DFT results

ordered In0.5Ga0.5S [No. 160], -1% equibiaxial strain in (0001) by PBE+D3(BJ) => electron effective mass 0.17 electron masses
BST50 [No. 123], [001] axis strained uniaxially by +1.6% by WC => calculated band gap 1.7 eV; vs experiment: Ba0.5Sr0.5TiO3 (alloy, Pm-3m): optical gap = 3.2 eV (film, spin-coated at 8000 rpm on Si, annealed at 850 C, Tauc plot from reflectance)
MgNa2C2O6 [No. 148] by DFT-PBEsol => lattice constant a 4.949 Å, lattice constant c 16.25 Å, density 2.749 g/cm³, mean distance to the nearest neighbour 1.553 Å; vs experiment: a = 4.939, c = 16.382 Å (single crystal, synchrotron single-crystal XRD), density = 2.729 g/cm³ (288 K)
VMoNb2O8 [No. 35] by DFT-PBEsol (remark: not the ground state) => magnetic moment 0.2 μB per atom
wurtzite magnesium telluride, +2% biaxial (11-20) strain at constant perpendicular cell length by HSE03 => calculated smallest direct gap 2.843 eV; vs experiment: unstrained MgTe (β, wurtzite, P63mc): band gap = 3.49 eV (direct)
ordered Ge1.5Si1.5N4 [No. 146], [0001] axis strained uniaxially by -3.6% by DFT-PBEsol => mean transverse strain 0.742 %
Cd2STe [P3m1] by PET-OMAD-S (machine-learned potential) => bulk modulus 47 GPa
pyrochlore Zr2Lu2O7 [No. 227] by rSCAN (remark: doubtful: it includes the strain energy of another functional's geometry) => formation energy -3.8 eV per atom